With HSE03, we obtain for LiSi₂N₃ (Cmc2₁) a theoretical widest band gap in the vicinity of the Fermi level of 6.259 eV and a theoretical E_gap (HOMO-LUMO) of 6.259 eV. Measurements on it find a band gap of 6.4 eV (powder).